When a substitutional copper impurity at the zinc site (site 3 of 4) in Zn2MgO3 (space group No. 38) (on 1 of 8 sublattice sites) is calculated with r2SCAN, the computed widest gap near the Fermi level is 1.105 eV and the computed gap between filled and empty levels is 1.105 eV. Measurements on Zn2MgO3 (alloy, P63mc) find a band gap of 3.99 eV (film, optical transmission).
We ran HSE06 on S substituting for O (site 3 of 3) in Ca3Lu4O9 (space group R3) (11.1% S) and found that its computed widest gap near the Fermi level is 4.779 eV and its computed gap between filled and empty levels is 4.779 eV.
When a neutral missing hydrogen atom (site 2 of 3) in YLiB4H16 (space group No. 111) (44-atom host supercell) is calculated with HSE06+D3(BJ), the computed widest gap near the Fermi level is 2.781 eV, the computed gap between filled and empty levels is 2.359 eV, the net spin moment of the cell is 1 μB and the largest spin moment on one atom is 0.303 μB.
When a substitutional chlorine impurity at the sulfur site (site 3 of 3) in wurtzite-stannite HgCu2GeS4 (space group No. 31) (on 1 of 16 sublattice sites) is calculated with r2SCAN, the computed widest gap near the Fermi level is 0.246 eV and the computed gap between filled and empty levels is 0.000 eV. Measurements on undoped HgCu2GeS4 (high-temperature orthorhombic, Pmn21) find a band gap of 1.6 eV.
We ran r2SCAN on LiBiF4 (space group I41/a) and found that its computed widest gap near the Fermi level is 5.405 eV and its computed gap between filled and empty levels is 5.405 eV.
We ran HSE12s on chalcopyrite CdSnP2 (space group I-42d) and found that its computed widest gap near the Fermi level is 1.232 eV and its computed gap between filled and empty levels is 1.232 eV. When CdSnP2 (I-42d) is measured, the band gap is 1.17 eV.
When RbLiZnSe2 (space group I-4m2) is calculated with mBEEF, the computed widest gap near the Fermi level is 2.688 eV and the computed gap between filled and empty levels is 2.688 eV.
We ran HISS on a neutral missing tellurium atom (next to 1 Cd and 3 Zn) in Zn4Cd4S5Te3 (space group No. 156) (48-atom host supercell) and found that its computed widest gap near the Fermi level is 1.064 eV and its computed gap between filled and empty levels is 1.064 eV.
When Hg substituting for Cd (site 5 of 5) in Cd5Zn2S7 (space group P1) (1 in 10) is calculated with HSE06, the computed widest gap near the Fermi level is 2.177 eV and the computed gap between filled and empty levels is 2.177 eV.
When a substitutional potassium impurity at the sodium site in AgNaF6 (space group No. 148) (on 1 of 4 sublattice sites) is calculated with HSE06, the computed widest gap near the Fermi level is 3.434 eV and the computed gap between filled and empty levels is 3.434 eV.
When ordered Sc0.4In0.6N (space group No. 160) is calculated with DD-r2SCANH, the computed widest gap near the Fermi level is 2.041 eV and the computed gap between filled and empty levels is 2.041 eV.
We ran r2SCAN+D3(BJ)-ATM on AlZnAg2F7 (space group No. 74) and found that its computed widest gap near the Fermi level is 2.250 eV and its computed gap between filled and empty levels is 2.250 eV.